Experiment gives K3Ta3O6(BO3)2 (P-62m) a band gap of 4.2 eV (powder). K3Ta3O6(BO3)2 in P-62m was studied in DFT-r2SCAN, where its calculated bandgap equals 3.25 eV.

Within DFT-r2SCAN, K8Cu2Mo3O16 in P1 is found to have a calculated bandgap of 1.40 eV.